First-principles data

| Crystal | Space group | Case | Method | Remark | Result | measured |
|---|---|---|---|---|---|---|
| Pb2ZrTiO6 | Pmm2 | - | HSE06 | doubtful: the step to a band edge, which was taken from another method's bands, may not hold here | computed bandgap 3.60 eV | - |
| aluminum nitride | - | +0.8% biaxial strain in the (10-10) plane | CHGNet 0.3.0+D3(BJ) (machine-learned potential) | - | energy difference ΔE with respect to the unstrained lattice 1.014 meV/atom; mean in-plane normal stress in the tension-positive convention 1.944 GPa | - |
| InCuO | Cmme, no. 67 | - | PBE | - | near-Fermi-level density of states (DOS, window half-width ≈ 0.4 eV) 0.162 states/eV per atom | - |
| Ga$_{4}$AsP$_{3}$ | P-43m, no. 215 | - | SevenNet-0 (machine-learned potential) | - | cell volume per atom 21.5 Å³/atom | - |
| TiPt$_{2}$S$_{2}$Se$_{4}$ | - | two-dimensional (2D) nanosheet, +2% uniaxial strain along a shortest lattice vector | r2SCAN | doubtful | ionization energy 5.94 eV | - |
| PdNi3Si4 | Pm | +2% biaxial strain in the (100) plane | GFN1-xTB (tight binding) | doubtful: it relaxed to a cell whose proportions differ from the given one's by over 8% | energy difference ΔE with respect to the unstrained lattice 4.243 meV/atom; mean in-plane normal stress in the tension-positive convention 1.929 GPa | - |
| Au$_{2}$Bi | Fd-3m, no. 227 | - | HSE06+D3(BJ) | - | computed bandgap 0.00 eV | band gap 0 eV (a metal, no gap) |
| Al$_{2}$NP | P3m1, no. 156 | -2% biaxial strain in the (0001) plane | r2SCAN | - | lattice strain Δd/d$_{0}$ of the (0001) planes 0.929 % | - |